tetragonal ordered CdSe0.5Te0.5 (space group P-4m2), (001) plane strained biaxially by -0.8%
functional: bond-order (force field)
remark: without LO-TO splitting
highest Γ-point phonon frequency: 221 cm^-1

tetragonal PtSe (space group P42/mmc)
functional: r2SCAN
remark: without LO-TO splitting
highest Γ-point phonon frequency: 286 cm^-1

hexagonal ordered Ge0.75Si0.25 (space group P63mc), (0001) in-plane biaxial strain of -2.4%, no out-of-plane cell relaxation
functional: GFN1-xTB (tight binding)
remark: without LO-TO splitting
highest Γ-point phonon frequency: 359 cm^-1

tetragonal BaAg2Se2 (space group I4/mmm), (001) plane strained biaxially by -1%
functional: PBE
remark: without LO-TO splitting
highest Γ-point phonon frequency: 156 cm^-1

monoclinic ordered CdS0.375Se0.625 (space group P2/m)
functional: PET-OMAD-S (machine-learned potential)
remark: without LO-TO splitting
highest Γ-point phonon frequency: 214 cm^-1

cubic La3PbN (space group Pm-3m), P = 1 GPa
functional: PBE
remark: without LO-TO splitting
highest Γ-point phonon frequency: 306 cm^-1

fluorite calcium fluoride, -1.5% [110] uniaxial strain
functional: PET-OMAD-S (machine-learned potential)
remark: without LO-TO splitting
highest Γ-point phonon frequency: 324 cm^-1
observed: unstrained CaF2 (fluorite, Fm-3m): highest zone-centre phonon 320 cm⁻¹ (Raman spectroscopy)

tetragonal ordered Sn0.25Si0.75 (space group P-4m2)
functional: GFN1-xTB (tight binding)
remark: without LO-TO splitting
highest Γ-point phonon frequency: 454 cm^-1

monoclinic ordered AlSe0.25S0.75 (space group Pm)
functional: PBEsol
remark: without LO-TO splitting
highest Γ-point phonon frequency: 482 cm^-1

Al5P2As3 (space group I-4m2), +2% uniaxial strain along [100], other dimensions held
functional: PBEsol
remark: without LO-TO splitting
highest Γ-point phonon frequency: 434 cm^-1

trigonal ordered AlSe0.5S0.5 (space group P-3m1)
functional: PBE+D3(BJ)
remark: without LO-TO splitting
highest Γ-point phonon frequency: 478 cm^-1

SiGe (space group R-3m)
functional: PBEsol
remark: without LO-TO splitting
highest Γ-point phonon frequency: 467 cm^-1
observed: Si0.5Ge0.5 (diamond-type random alloy, Fd-3m): highest zone-centre phonon 490 cm⁻¹ (film, 300 K, Raman scattering)

monoclinic ordered Na0.25Li0.75H2N (space group C2), P = 3 GPa
functional: r2SCAN
remark: without LO-TO splitting
highest Γ-point phonon frequency: 3516 cm^-1

Ba2ZrSnO6 (space group P4/mmm)
functional: SevenNet-0 (machine-learned potential)
remark: without LO-TO splitting
highest Γ-point phonon frequency: 669 cm^-1

monoclinic BiAl3O6 (space group Cm)
functional: MACE-MPA-0+D3(BJ) (machine-learned potential)
remark: without LO-TO splitting
highest Γ-point phonon frequency: 788 cm^-1

tetragonal ThPt2Si2 (space group I4/mmm), cell parameters taken from ThNi2Si2
functional: PBEsol
remark: without LO-TO splitting
highest Γ-point phonon frequency: 580 cm^-1